Computed values

At the DFT-LDA level, MoSe2 (C2/m) (remark: doubtful: it includes the strain energy of another functional's geometry) shows a formation energy from the elements of -0.59 eV per atom. Experimentally, MoSe2 (P63/mmc) has a formation enthalpy of -234.2 kJ/mol (powder, 298.15 K, fluorine-combustion calorimetry).

According to WC, Sc$_4$CSb$_2$ (I4/mmm) has a formation energy from the elements of -0.95 eV per atom.